First-principles data

At the GGA-PBEsol level, B2Ga3InP6 (P-4m2, no. 115) shows a calculated minimum direct energy gap of 0.336 eV.

According to LDA, HfSnSi2O8 (Pm) (remark: doubtful: it includes the strain energy of another functional's geometry) has a formation energy per atom of -2.90 eV/atom.

According to GGA-PBE, NiSi2 (Fm-3m) (+2.4% biaxial strain in the (001) plane, other dimensions held) has a minimum optical phonon frequency ω_min at the Γ point (imaginary modes negative) of 267.2 cm⁻¹.

At the GLLB-SC level, AlBN2 (Pmm2, no. 25) (at a pressure of 1 GPa) shows a CBM effective mass of 0.49 mₑ.

At the SevenNet-l3i5+D3(BJ) (machine-learned potential) level, AlBNP (R3m, no. 160) shows a formation energy per atom of -0.79 eV/atom.

At the PET-OMat-S (machine-learned potential) level, AsGa2In2Sb3 (R3m, no. 160) shows a minimum optical phonon frequency ω_min at the Γ point (imaginary modes negative) of 28.12 cm⁻¹.

At the r²SCAN level, CaHg2Sb2 (I4/mmm, no. 139) (at a pressure of 4 GPa) shows a DOS within ~0.2 eV of EF of 0.439 states/eV per atom.

According to GGA-PBEsol, β-antimony dioxide (uniaxial strain ∥ [100]: -1.5%) has an atomic volume of 12.7 Å³ per atom. In experiments on unstrained SbO2 (C2/c), the volume is 12.66 Å³/atom (diffraction).

At the r²SCAN level, GeMg2O6Si (Cc, no. 9) shows a calculated bandgap energy of 4.32 eV.

According to r2SCAN+rVV10, a sheet of Nb2PdTe6 (+1.5% in-plane biaxial strain) has a DOS within ~0.2 eV of EF of 0.276 states/eV per atom.

According to r²SCAN, Ge2HfPt (Pmn21, no. 31) has a calculated bandgap energy of 0.00 eV.

According to PET-MAD-S 1.6 (machine-learned potential), rutile titanium(IV) oxide (biaxially strained by +0.5% in the (001) plane) has an atomic volume of 10.5 Å³ per atom. In the lab, unstrained TiO2 (P42/mnm) shows a volume of 10.41 Å³/atom (diffraction).

According to vdW-DF2, CoCrGe2 (P21, no. 4) has a magnetic moment per atom of 0.24 Bohr magnetons per atom.

According to GGA-PBE, GeO6SnZn2 (R3, no. 146) (biaxially strained by +0.75% in the (0001) plane) has a CBM effective mass of 0.18 mₑ.

According to RPBE, LiAg7 (Fm-3m) has a calculated bandgap energy of 0.00 eV.

At the MACE-MPA-0 (machine-learned potential) level, manganese ditelluride (Pa-3, no. 205) (biaxially strained by +3% in the (110) plane) shows an atomic volume of 26.3 Å³ per atom. Experiment gives unstrained MnTe2 (Pa-3) a volume of 27.89 Å³/atom (diffraction).

According to Stillinger-Weber (force field), Hg7SSeTe5 (Cm, no. 8) has an atomic volume of 31.5 Å³ per atom.

At the GGA-PBEsol level, ZnSiN2 (P3m1) (+1.6% uniaxial strain along [1-100]) shows an atomic volume of 10.5 Å³ per atom.

According to GGA-PBE, B1 gallium mononitride (remark: without LO-TO splitting) has a top zone-centre optical mode of 209 cm⁻¹. Experimentally, GaN (F-43m) has a highest zone-centre phonon of 552 cm⁻¹.

According to GGA-PBEsol, Pb2SeTe (P4mm, no. 99) (+1% axial strain along [001] at fixed cross-section) (remark: without LO-TO splitting) has a top zone-centre optical mode of 101 cm⁻¹.

At the GGA-PBE level, AuBiCuSn (P2/m, no. 10) (uniaxial strain ∥ [010]: -1.6%) shows an atomic volume of 22.8 Å³ per atom.

According to PBE+U, zinc-blende ZnSe (F-43m) has a B0 of 57 GPa. As measured, it has a bulk modulus of 64.57 GPa.

According to HSE, a sheet of Bi2SeTe2 has a CBM depth below vacuum of 4.56 eV.

At the GGA-PBEsol level, InGaAs2 (P3m1) (+1.5% biaxial strain in the (11-20) plane, other dimensions held) shows a minimum optical phonon frequency ω_min at the Γ point (imaginary modes negative) of 47.10 cm⁻¹.

According to PBE0@PBE, a sheet of SSeSn2 (keeping the Ge2SSe lattice) (remark: doubtful) has an E_vac − E_VBM of 4.86 eV.

At the HSE06@PBE level, Mg2Zn2TeSe3 (Fmm2) shows a calculated bandgap energy of 2.38 eV.

According to EAM (force field), AuCo2FeNi4 (Pmm2, no. 25) (biaxially strained by +1% in the (100) plane) has a strain energy of 1.048 meV atom⁻¹ and a mean biaxial stress (tension positive) of 1.380 GPa.

According to GGA-PBE, LuAu3Al7 (R-3c) (-0.5% uniaxial strain along [11-20]) has a DOS within ~0.4 eV of EF of 0.197 states/eV per atom, a strain energy of 0.172 meV atom⁻¹ and an applied uniaxial stress (σ > 0 for tension) of -0.643 GPa.

According to PBE+D3(BJ), Al2AsB4N5 (P3m1, no. 156) (at a pressure of 3 GPa) has a cell length a of 2.581 Å, a c-axis lattice parameter of 20.84 Å, a D_calc of 3.344 g/cc, a mean distance to the closest neighbouring atom of 1.677 Å, a minimum distance from Al to its nearest neighbors of 1.825 Å and a maximum first-shell Al–neighbour separation r_max of 2.266 Å.

According to rVV10, Ga2Ge2Te5 (P-3m1, no. 164) has a D_calc of 5.961 g/cc, a mean distance to the closest neighbouring atom of 2.884 Å, a cell length a of 4.198 Å, a c-axis lattice parameter of 16.84 Å and an avg. NN distance at the Ga site (6 neighbors) of 2.979 Å.

According to GGA-PBEsol, Al2InScSe6 (R3, no. 146) has a D_calc of 5.096 g/cc, a mean distance to the closest neighbouring atom of 2.575 Å, a cell length a of 6.612 Å, a c-axis lattice parameter of 17.75 Å and a mean radius of the first coordination shell around the selenium site of 2.598 Å.

According to LDA, CrMo2Sc (P2/m, no. 10) has an atomic volume of 14.8 Å³ per atom.